Calculations on InAlWO6 in P-31c, #163 with r²SCAN yield an energy of formation of -2.45 eV/atom.
With RPA@r2SCAN, we obtain for Hf2CrPd in Fm-3m, #225 (remark: doubtful: it includes the strain energy of another functional's geometry) an energy of formation of -0.20 eV/atom.
Calculations on ScRhAu2 in P4/mmm, #123 with MS2 yield an energy of formation of -0.72 eV/atom.
With PET-OMat-S (machine-learned potential), we obtain for Rb2YBiTe4 in P2/m an energy of formation of -1.01 eV/atom.
Experiment gives ZnAs2 (P21/c) a formation enthalpy of -10 kcal/mol (298 K). With PET-OMAD-S (machine-learned potential), we obtain for ZnAs2 in I4122 an energy of formation of -0.06 eV/atom.
Calculations on Ta3C2P in P6_3/mmc, #194 with N12 yield an energy of formation of -0.82 eV/atom.
Calculations on NdRuSi3 in I4mm, #107 with GGA-PBEsol yield an energy of formation of -0.75 eV/atom.
Calculations on Mg3ZrRh4 in P4/mmm, #123 with GGA-PBEsol yield an energy of formation of -0.63 eV/atom.
Calculations on Cd3Hg3Se5Te in P3m1 with PET-OMat-S (machine-learned potential) yield an energy of formation of -0.39 eV/atom.
With rVV10, we obtain for Sn2Pt2S6TeSe in Cm, #8 an energy of formation of -0.45 eV/atom.
Calculations on Nb2AsP in Pmc21 with HSE yield an energy of formation of -0.89 eV/atom.
Calculations on Y2ZrC3 in I4/mmm with MACE-MPA-0 (machine-learned potential) yield an energy of formation of -0.27 eV/atom.
Calculations on ZnIn3AsSe4 in P1, #1 with PBEsol+D3 yield an energy of formation of -0.50 eV/atom.
Calculations on Ga2B2N3As in Cm, #8 with TPSS (remark: doubtful: it includes the strain energy of another functional's geometry) yield an energy of formation of -0.20 eV/atom.
Calculations on CoPdSi in F-43m, #216 with r²SCAN yield an energy of formation of -0.31 eV/atom.
Calculations on LaScNi2Al2 in P-3m1, #164 with LDA yield an energy of formation of -0.51 eV/atom.
Calculations on Tl5P3S3 in Pmm2, #25 with PBEsol+D3(BJ) (remark: doubtful: it includes the strain energy of another functional's geometry) yield an energy of formation of 0.09 eV/atom.
Measurements on MnNi2Al (alloy, Pm-3m) find a formation enthalpy of -128 kJ/mol (high-temperature direct reaction calorimetry). With GGA-PBEsol, we obtain for L21 MnNi2Al an energy of formation of -0.38 eV/atom.
With r²SCAN, we obtain for Mn2OsC6As6 in P-31m, #162 an energy of formation of 1.09 eV/atom.
Calculations on ZrTi2SnS8 in P2/m, #10 with r²SCAN (remark: doubtful: it includes the strain energy of another functional's geometry) yield an energy of formation of -1.28 eV/atom.
Calculations on YAu5 in P-62m, #189 with OFR2 yield an energy of formation of -0.44 eV/atom.
Calculations on ZrNiGe2 in P4/nmm, #129 with GGA-PBEsol yield an energy of formation of -0.66 eV/atom.
Calculations on Ag2ZnVTe4 in I-4 with AM05 (remark: doubtful: it includes the strain energy of another functional's geometry) yield an energy of formation of -0.09 eV/atom.
Calculations on Pb6SiO8 in F-43m, #216 with GGA-PBEsol yield an energy of formation of -1.47 eV/atom.